With r²SCAN, we obtain for MgSc10Hf4O24 in P-1, no. 2 (without spin polarization) a theoretical band gap E_g of 4.81 eV.
Calculations on In4GeS3 in I4/mmm with r²SCAN yield a theoretical band gap E_g of 0.00 eV.
Calculations on HgBeTe2 in I-42d, no. 122 with DD-r²SCANH with spin-orbit coupling yield a theoretical band gap E_g of 1.68 eV.
Calculations on rock-salt PbTe with HSE06 yield a theoretical band gap E_g of 1.19 eV. In experiments on PbTe (Fm-3m), the band gap is 0.29 eV (cubic, 300 K).
With r²SCANh, we obtain for Ti7Nb(CO3)16 in P-1, no. 2 a theoretical band gap E_g of 0.41 eV.
With HSE06, we obtain for Be36Si(CN2)35N2 in I-42m, no. 121 a theoretical band gap E_g of 3.91 eV.
Calculations on Ga26SbN27 in Fm-3m with r²SCANh yield a theoretical band gap E_g of 0.70 eV.
Calculations on Li2Al2SiO6 in Cc, no. 9 with HSE06 yield a theoretical band gap E_g of 6.40 eV.
With HSE06, we obtain for Ag18PdN6Se5O18 in P1 a theoretical band gap E_g of 0.76 eV.
Calculations on BaHoAgTe3 in Cmcm, no. 63 with HSE06 (remark: 4f levels left out) yield a theoretical band gap E_g of 1.38 eV.
With r²SCAN+rVV10, we obtain for HfWO4 in P2/c, no. 13 a theoretical band gap E_g of 0.00 eV.
With HSE06, we obtain for CuHg2AlTe4 in I-4 a theoretical band gap E_g of 0.96 eV.
Calculations on CuCdGaS3 in Cc with HSE06 yield a theoretical band gap E_g of 1.66 eV.
Calculations on Sc4PtTe in P21/m with HSE06 yield a theoretical band gap E_g of 0.00 eV.
Calculations on La2Zn3Ga5 in Ibam, no. 72 with r²SCAN yield a theoretical band gap E_g of 0.00 eV.
Calculations on SrGeO3 in P-1 with DD-r²SCANH with spin-orbit coupling yield a theoretical band gap E_g of 7.10 eV. In the lab, SrGeO3 (cubic perovskite, Pm-3m) shows a band gap of 2.7 eV.
Calculations on NdAsO4 in I41/a with HSE06 (remark: 4f levels left out) yield a theoretical band gap E_g of 6.23 eV.
With GW (G0W0@r²SCAN), we obtain for Mg3N2 in Ia-3, no. 206 a theoretical band gap E_g of 3.29 eV. When it is measured, the band gap is 2.8 eV.
Calculations on Cu2BeGeS4 in I-4, no. 82 with HSE06 yield a theoretical band gap E_g of 2.35 eV.
With DD-RSH-CAM with spin-orbit coupling, we obtain for MgCdZn2S4 in Pc, no. 7 a theoretical band gap E_g of 4.03 eV.
With HSE06, we obtain for orthorhombic SrPbO3 in Pnma a theoretical band gap E_g of 1.42 eV. Experimentally, SrPbO3 (Pnma) has a band gap of 1.76 eV (optical).
Calculations on HfAl in Fm-3m, no. 225 with r²SCAN yield a theoretical band gap E_g of 0.00 eV.
With GW (G0W0@r²SCAN), we obtain for CaSiF6 in R-3, no. 148 a theoretical band gap E_g of 13.28 eV.
Calculations on MgCdSe2 in P-4m2, no. 115 with r²SCANh yield a theoretical band gap E_g of 2.59 eV.